First-principles data

1. Li4TaN3 (space group Ibca): HSE theoretical E_gap 3.82 eV
2. Sb impurity in Cu at 300 °C: GGA-PBEsol solute–vacancy binding energy 0.471 eV, exchange barrier 0.455 eV
3. NaTa3N5 (space group Cmcm), (010) surface: GGA-PBE E_vac − EF 2.17 eV
4. Ta-doped WSe2 (10^19.4 cm⁻³) grown at 1000 °C with an anion share of 0.1: VASP (PBEsol with hybrid band edges) (remark: in holes, at the solubility limit) common logarithm of the doping limit per cubic centimetre 20.76
5. Ca4Bi2Te (space group No. 9): r²SCAN+rVV10 formation energy -1.32 eV per atom
6. CuMnO2 (space group No. 12): r²SCAN+U magnetic moment 0.00 μB/atom
7. La2NSe (10-17) surface (space group No. 166): r²SCAN surface energy per unit area 0.79 J/m²
8. TlScO2 (space group No. 166): r²SCAN+rVV10 formation energy -2.61 eV per atom
9. YAgTe2 (space group No. 156): r²SCAN+rVV10 crystal density 5.97 g/cm³, signed distance to the hull of all other phases (positive above) 31 meV per atom, cohesive energy 4.17 eV per atom; vs expt.: density 6.6 g/cm³ (trigonal, CuScS2 type, X-ray)
10. Al4Hf3S12 (space group No. 12): r²SCAN+rVV10 formation energy -1.48 eV per atom
11. MgBe15S16 (space group No. 217): r²SCAN magnetic moment 0.00 μB/atom
12. EuMg2N2 (space group No. 164): r²SCAN crystal density 5.47 g/cm³, signed distance to the hull of all other phases (positive above) 53 meV per atom, cohesive energy 3.95 eV per atom, total DOS at the Fermi energy 0.29 per eV per atom
13. Sr2TiSiO6 (space group No. 225): evGW0 from r²SCAN evGW0 direct band gap 4.99 eV
14. Ni4GeSi (space group No. 62): r²SCAN magnetic moment 0.00 μB/atom
15. LaPa4 (0 0 1) surface (space group No. 129): r²SCAN E_vac − EF 2.66 eV
16. Y2RuGe (space group Fm-3m): the learned potential PET-MAD relative energy ΔE of the lowest-energy competitor found (crystal = 0, energies and relaxed geometries from the same ML force field) -114 meV per atom
17. Li2PtSi3 (space group R-3m): r²SCAN crystal density 5.51 g/cm³, cohesive energy 4.15 eV per atom, total DOS at the Fermi energy 0.289 per eV per atom
18. LiAgO2 (space group No. 67): r²SCAN atomic volume 11.2 Å³ per atom
19. crystal of CuGaSe2 grown at anion share 1, copper share 0.6 and a temperature of 950 °C, with magnesium doping of 10^19 per cm³: VASP (PBEsol with hybrid band edges) (remark: a lower limit) log₁₀ of the solute saturation concentration in cm⁻³ 21.50
20. 4H-SiC with aluminum doping of 10^19.55 cm⁻³ for a growth temperature of 1700 °C and an anion share of 1: HSE06 defect energies in mass action log₁₀(p/cm⁻³) 18.36, compensating charge density (log10 of the value in cm⁻³) 15.82, solute supersaturation Δμ -0.0674 eV
21. Th7As4O8 (space group P2/m): r²SCAN atomic volume 20.5 Å³ per atom
22. Sr2IrAu (1 1 1) surface (space group No. 225): GGA-PBE surface energy per unit area 0.66 J/m²
23. BaAl2Si2 (space group No. 139): r²SCAN magnetic moment 0.00 μB/atom
24. Rb2SnCl6 (space group No. 225): r²SCAN+rVV10 theoretical minimum direct energy gap 2.92 eV; vs expt.: optical gap 4.42 eV (powder, diffuse reflectance)